Simulation summary

crystal, symmetry, case, measured, method, result
TaSbO4, Pnna, -, -, r2SCAN+rVV10, formation energy per atom -2.47 eV per atom
MgTeO₄, #60, -, -, r²SCAN, volume per atom 11.3 A^3/atom
Ni3Te2, P21/m, -, -, r2SCAN+rVV10, "hyperbolic bandwidth 0.00 eV; C* 11; L* value 73.2; a* (+ red, − green) 7; CIELAB yellow-blue coordinate b* 9; minimum plasma energy over polarizations 2.56 eV"
chalcopyrite CdGeAs₂, #122, -, band gap 0.53 eV, HSE06, "calculated smallest direct band-gap energy Eg,dir 0.52 eV"
Sr₃CaTi₄O₁₂, #5, (201̄) surface, -, r2SCAN+rVV10, E_surf 1.41 J/m^2
thortveitite-type Ca₂As₂O₇, #12, -, -, PBE0, calculated band gap Eg 6.52 eV
Ga₅Sb₃S₃, #25, -, -, HSE06, calculated band gap Eg 0.66 eV
Fe₂Co₂Ge, #166, -, -, r²SCAN, volume per atom 11.5 A^3/atom
CsPd₄Sb₁₂, #204, -, -, r²SCAN, theoretical density 7.55 g cm⁻³; decomposition energy (negative if stable) 19 meV/atom; cohesive energy of the solid 3.09 eV per atom; N(EF) 0.53 per eV per atom
chalcopyrite CdGeP₂, -, -, "size of the birefringence 0.0551 (at 850 nm, optically positive, prism), refractive index 3.15 (chalcopyrite, at 10600 nm)", "r2SCAN with independent particles and HSE06's gap, at long wavelengths", Δn(ω→0) in the IPA 0.010; static refractive index in the independent-particle approximation 3.17
scheelite HfGeO₄, -, -, bulk modulus 242 GPa, "r2SCAN, Reuss's bound at 300 K", r2SCAN-calculated K_Reuss at 300 K 227.1 GPa
Ca₃Pd₂Ga₂, #57, (111) surface, -, PBEsol, work function φ 2.94 eV